Computed values

Experimentally, LaNiO3 (R-3c) has a bulk modulus of 188 GPa (powder, room-temperature measurement).
Q: What does r2SCAN+U give for rhombohedral LaNiO₃?
A: The incompressibility is 174 GPa.

Q: What does r2SCAN meta-GGA give for AlFe₄Ge (C2/m)?
A: The incompressibility is 152 GPa.